DFT results

r2SCAN meta-GGA gives ScGeO (101) (space group #129) an electron work function of 4.30 eV.
PBE0, of the electrons alone, at long wavelengths predicts that CaHf4N6 (space group Cmcm) has a birefringence magnitude of 0.227 and an index of refraction of 2.715.
r2SCAN0 gives K3Sc(BO3)2 (space group P-3m1) a static dielectric constant of 7.3.
r2SCAN meta-GGA gives La4Re6O19 (space group #197) a bulk modulus B_0 of 134 GPa.
r2SCAN meta-GGA gives Ca3ZnO (space group Pm-3m) a bulk modulus B_0 of 51 GPa.
r2SCAN meta-GGA predicts that Mg2CdZn2Se5 (space group #44) has a lattice thermal conductivity κ_a at 300 K from r2SCAN BTE calculations of 8.20 W/m-K, a b-axis lattice thermal conductivity at 300 K from the Boltzmann transport equation with r2SCAN of 5.11 W/m-K, a lattice thermal conductivity along [001] at 300 K obtained by solving the BTE with r2SCAN force constants of 6.89 W/m-K, a phonon MFP at 50% of cumulative κ_L at 300 K from the Boltzmann transport equation with r2SCAN of 103.4 nm, an isotope-pure κ_ph at T = 300 K, averaged over directions (BTE, r2SCAN) of 6.97 W/m-K and a four-phonon scattering fraction for heat-carrying modes at 300 K from the Boltzmann transport equation with r2SCAN of 15.0 %.
r2SCAN meta-GGA gives YTaGe (space group #129) a calculated bandgap of 0.00 eV.
the bands' velocities (r2SCAN, with PBEsol's spin-orbit correction) predicts that HfZrTaW3 (space group R3m) (spin-orbit: if heavy) has a plasma frequency ω_p (r²SCAN, with any spin-orbit correction) of 3.81 eV.
HSE06 with independent particles predicts that double perovskite barium zinc tungstate (wavelength: 589) has a linear absorption coefficient at a wavelength of 589 nm from HSE06 hybrid-functional bands of 0 per μm, an independent-particle optical dielectric constant from the HSE06 band structure of 4.38 and an Abbe number from the HSE06 band structure of 28.9.
r2SCAN meta-GGA predicts that hcp Y (space group P63/mmc) has a crystal density of 4.38 g/cm3, an energy relative to competing phases of 0 meV atom⁻¹, a cohesive energy E_c of 4.12 eV/atom and a density of states at the Fermi level of 0.86 per eV per atom. In experiments on Y (P63/mmc), the density is 4.469 g/cm³ (hcp, 300 K) and the cohesive energy is 4.38 eV per atom (hexagonal).
r2SCAN+rVV10 predicts that BiRuO5 (space group #1) has an average volume per atom of 15.8 Å³ per atom.
r2SCAN+D4 gives telluronevskite (Bi3TeSe2) (space group #164) a G-modulus of 17 GPa and a modulus of elasticity of 44 GPa.
r2SCAN meta-GGA gives Hf2ZrGaN (space group #63) a G-modulus of 104 GPa and a modulus of elasticity of 258 GPa.
HSE06 hybrid DFT predicts that stillwellite-type BaBAsO5 has a calculated bandgap of 5.82 eV.
r2SCAN+U gives HfVO4 (space group #12) a r2SCAN+U full-QHA orientation-averaged linear expansion coefficient α_L(300 K) of 1.8 ppm/°C and a fraction of the positive contribution to thermal expansion canceled by modes with negative Grüneisen parameters at 300 K (r2SCAN+U) of 54 %.
r2SCAN meta-GGA gives Aurivillius-phase calcium bismuth tantalate (space group #36) a crystal density of 8.55 g/cm3, an energy relative to competing phases of -25 meV atom⁻¹ and a cohesive energy E_c of 6.04 eV/atom.
r2SCAN meta-GGA predicts that NdFeCoSi2 (space group I-4m2) (remark: 4f moments left out) has a highest magnetic moment on any atom of 1.21 μB, a magnetization of 0.04 T, an absolute value of the spin polarization at E_F of 18 % and a magnetic energy difference ΔE = E_other − E_FM (lowest-energy other order) of -98 meV per magnetic atom.
PBE0, of the electrons alone, at long wavelengths predicts that wakefieldite (yttrium vanadate) has a birefringence magnitude of 0.177 and an index of refraction of 1.932. In experiments on it, the size of the birefringence is 0.23 (tetragonal, single crystal, at 589 nm) and the refractive index is 2.1 (tetragonal, single crystal, average index).
r2SCAN+U gives vanadium(IV) oxide (space group #5) an average volume per atom of 11.4 Å³ per atom. When VO2 (P21/c) is measured, the volume is 9.84 Å³/atom (diffraction).
r2SCAN+rVV10 gives Ta12WO33 (space group #5) a net magnetic moment μ of 0.00 μB/atom.
linear response in PBEsol predicts that In3Se2S2 (space group #12) has an electron-phonon coupling strength of 0.46.
DD-RSH-CAM with spin-orbit coupling gives SrCa2(PO4)2 (space group R-3m) a calculated bandgap of 9.48 eV.
r2SCAN+U predicts that CrGeSbO6 (space group #102) has a highest magnetic moment on any atom of 2.42 μB, a magnetization of 0.00 T and a magnetic energy difference ΔE = E_other − E_FM (lowest-energy other order) of -2 meV per magnetic atom.
r2SCAN meta-GGA gives Ni3Cu5 (space group #166) (remark: the magnetic order is undecided) a net magnetic moment μ of 0.24 μB/atom.
r2SCAN meta-GGA predicts that Mg3MnTe4 (space group #115) (remark: without scattering by spins) has a lattice thermal conductivity κ_a at 300 K from r2SCAN BTE calculations of 12.20 W/m-K, a b-axis lattice thermal conductivity at 300 K from the Boltzmann transport equation with r2SCAN of 12.20 W/m-K, a lattice thermal conductivity along [001] at 300 K obtained by solving the BTE with r2SCAN force constants of 11.86 W/m-K, an isotope-pure κ_ph at T = 300 K, averaged over directions (BTE, r2SCAN) of 12.49 W/m-K and a maximum directional lattice thermal conductivity at 300 K from the Boltzmann transport equation with r2SCAN of 12.20 W/m-K.
r2SCAN+rVV10 gives Ba3In2O6 (space group #139) a net magnetic moment μ of 0.00 μB/atom.
the Boltzmann equation for a metal (on r2SCAN's electron-phonon coupling, with PBEsol's spin-orbit correction) gives Hf3AlN (space group #63) a r2SCAN electron mean free path at 300 K, including any spin-orbit correction of 5.1 nm, a phonon-limited electrical resistivity at 300 K (r2SCAN, including any spin-orbit correction) of 31.60 μΩ-cm, a r2SCAN resistivity of a square wire of width 8 nm at 300 K, including any spin-orbit correction of 20.0 μΩ-cm, a Drude relaxation time at 300 K (r2SCAN, with any spin-orbit correction) of 10.6 fs, a ratio of the resistivity along the least conductive direction to that along the most conductive of 8.94 and a phonon-limited resistivity along the most conductive direction at 300 K of 15.20 μΩ-cm.
HSE06 hybrid DFT gives Li6ZnO4 (space group #137) a calculated minimum direct energy gap of 5.50 eV.
strained cells' stresses (r2SCAN) predicts that Na5SiAs3 (space group #14) has a longitudinal elastic modulus (AMSET input) of 52 GPa.
HSE06 hybrid DFT predicts that B6O (space group R-3m) has a κ_lat (a axis, 300 K, HSE06 BTE) of 296.26 W/m-K, a phononic thermal conductivity κ_ph parallel to the crystallographic b axis at 300 K from the BTE at the HSE06 level of 296.26 W/m-K, a HSE06 κ_ph(300 K) along the crystallographic c axis from the Peierls–Boltzmann equation of 217.86 W/m-K, a Λ at κ_cum/κ_L = 0.5 (HSE06 phonon BTE, 300 K) of 837.7 nm, a Tr(κ_L)/3 of the isotope-pure crystal at 300 K from the phonon Boltzmann equation with HSE06 of 311.69 W/m-K and a τ_4ph⁻¹/τ_tot⁻¹ for heat-carrying phonons at T = 300 K (HSE06, Boltzmann equation) of 0.9 %.
r2SCAN+rVV10 gives Ag2AlBS4 (101) (space group #82) a surface energy γ of 0.53 J/m^2.
HSE06 hybrid DFT gives Li3NbS4 (space group P-43m) a calculated bandgap of 3.84 eV.